With EAM (force field), we obtain for Fe$_2$PtNi [Cmmm, orthorhombic] a bulk modulus of 172 GPa.
With PET-OMAD-S+D3(BJ) (machine-learned potential), we obtain for Ge$_3$Si$_3$N$_8$ [R$\bar{3}$m, rhombohedral] a bulk modulus of 270 GPa.
In the lab, MgSiO3 (perovskite type, Pnma) shows a bulk modulus of 260 GPa. With MACE-MPA-0 (machine-learned potential), we obtain for LiNbO3-type MgSiO$_3$ a bulk modulus of 216 GPa.
In experiments on MoSi2 (tetragonal, I4/mmm), the bulk modulus is 193.5 GPa (sample density 6.041 g/cm3, about 97% dense). With BLYP, we obtain for β-MoSi2 [P6222] a bulk modulus of 167 GPa.
Calculations on Zn2HgSTe2 [P3m1] with DFT (PBEsol) yield a bulk modulus of 51 GPa.
With PET-OMAD-S (machine-learned potential), we obtain for HfNbB$_2$ [Pmn2$_1$, orthorhombic] a bulk modulus of 204 GPa.
With DFT (r2SCAN), we obtain for LiCdF$_3$ [Pm$\bar{3}$m, cubic] a bulk modulus of 108 GPa.
With SevenNet-l3i5+D3(BJ) (machine-learned potential), we obtain for Zn$_2$HfPbO$_6$ [R3, rhombohedral] a bulk modulus of 153 GPa.
With DFT (r2SCAN), we obtain for LuAl$_3$O$_6$ [R3, rhombohedral] a bulk modulus of 210 GPa.
With rigid-ion Morse (force field), we obtain for inverse spinel Mg2SnO4 [Imma] a bulk modulus of 141 GPa.
Calculations on MgPt$_2$ [Fd$\bar{3}$m, cubic] with DFT (PBE) yield a bulk modulus of 157 GPa.
Calculations on Zr$_3$GeO$_8$ [Cmmm, orthorhombic] with MACE-MPA-0+D3(BJ) (machine-learned potential) yield a bulk modulus of 190 GPa.
When GaN (P63mc) is measured, the bulk modulus is 202.4 GPa (experimental value quoted from Tsuchiya et al.). With vdW-DF-C09, we obtain for GaN [P$\bar{6}$m2, hexagonal] (remark: doubtful: it relaxed to a cell whose proportions differ from the given one's by over 8%) a bulk modulus of 109 GPa.
With MACE-MPA-0+D3(BJ) (machine-learned potential), we obtain for SnSiO$_4$ [P2$_1$, monoclinic] a bulk modulus of 29 GPa.
Calculations on PtNi4CuAl6 [Pm] with PET-OMat-S (machine-learned potential) yield a bulk modulus of 154 GPa.
Calculations on Mn$_2$Te$_3$ [R$\bar{3}$, rhombohedral] with PET-OMat-S (machine-learned potential) yield a bulk modulus of 36 GPa.
Calculations on LiCuSb [P6$_3$mc, hexagonal] with DFT (PBEsol) yield a bulk modulus of 60 GPa.
Calculations on Li4CS6O [P31m] with MACE-MPA-0 (machine-learned potential) yield a bulk modulus of 40 GPa.
Calculations on HfMoS$_4$ [P$\bar{6}$m2, hexagonal] with PBE+D3(BJ) yield a bulk modulus of 53 GPa.
Calculations on In$_5$Sb$_4$As [R3m, rhombohedral] with SevenNet-l3i5 (machine-learned potential) yield a bulk modulus of 39 GPa.
In the lab, Rh (Fm-3m) shows a bulk modulus of 275 GPa (fcc). Calculations on face-centered cubic Rh with DFT (PBE) yield a bulk modulus of 259 GPa.
With Tersoff (force field), we obtain for wurtzite SiGe [P63mc] a bulk modulus of 86 GPa.
With DFT-LDA, we obtain for CuFeI$_4$ [Cm, monoclinic] (remark: doubtful) a bulk modulus of 28 GPa.
Calculations on Zr$_5$Mn$_5$Si$_6$ [P31m, trigonal] with MACE-MPA-0 (machine-learned potential) yield a bulk modulus of 101 GPa.
Experiment gives unstrained GaP (F-43m) a bulk modulus of 89.3 GPa. With PET-MAD-S 1.6+D3(BJ) (machine-learned potential), we obtain for GaP [P6$_3$mc, hexagonal] (lattice fixed to that of GaAs) a bulk modulus of 49 GPa.
Calculations on SmLaRh2Ni2 [Imm2] with PET-OMat-S (machine-learned potential) yield a bulk modulus of 117 GPa.
When AlP (F-43m) is measured, the bulk modulus is 95 GPa. With DFT (r2SCAN), we obtain for zinc-blende AlP a bulk modulus of 91 GPa.
Calculations on RuIr$_2$NbO$_8$ [Cmmm, orthorhombic] with MACE-MPA-0 (machine-learned potential) yield a bulk modulus of 238 GPa.
With PET-OMAD-S (machine-learned potential), we obtain for Hf$_2$ZrMoN$_4$ [P3m1, trigonal] a bulk modulus of 256 GPa.
With Stillinger-Weber (force field), we obtain for Cd$_4$HgZnS$_6$ [Cm, monoclinic] a bulk modulus of 64 GPa.
Calculations on GeZrO$_3$ [Pm$\bar{3}$m, cubic] with RPBE yield a bulk modulus of 157 GPa.
Calculations on SnSi5C6 [P3m1] with MACE-MPA-0+D3(BJ) (machine-learned potential) yield a bulk modulus of 207 GPa.